First-principles data

compound	symmetry	system	expt.	method	remark	result
GdFeO3-type YTiO3	-	-	-	PBE+D3	-	elastic constant C33 294 GPa; elastic constant C44 68.7 GPa; elastic constant C66 97.9 GPa
defect chalcopyrite ZnGa2S4	I-4	-	-	optB86b-vdW	-	formation enthalpy -0.78 eV atom⁻¹
KNb3O8	Cmcm	on the r2SCAN structure	-	B3LYP	-	calculated smallest direct gap 4.59 eV
orthorhombic SmScO3	Pnma, orthorhombic	-	-	revPBE+D3	-	K0 166 GPa
tetragonal Ba2TbNbO6	I4/m, tetragonal	-	-	LDA	-	high-frequency dielectric constant ε∞ 4.92
full-Heusler Rh2MnGe	-	-	saturation moment per atom = 1.16 μB (L2_1 Heusler)	vdW-DF2	in its own antiferromagnetic order	net magnetic moment μ 0.00 μB per atom
trirutile CoSb2O6	-	-	a = 4.65, c = 9.276 Å (trirutile)	r²SCAN	-	unit-cell parameter a 4.665 Å; c-axis lattice parameter 9.340 Å
orthorhombic RbCuZrSe3	Cmcm, orthorhombic	-	a = 3.895 Å (single crystal, 293 K, single-crystal X-ray diffraction, on the paper's own axes)	r²SCAN0	-	unit-cell parameter a 3.910 Å; b 15.282 Å; c-axis lattice parameter 10.217 Å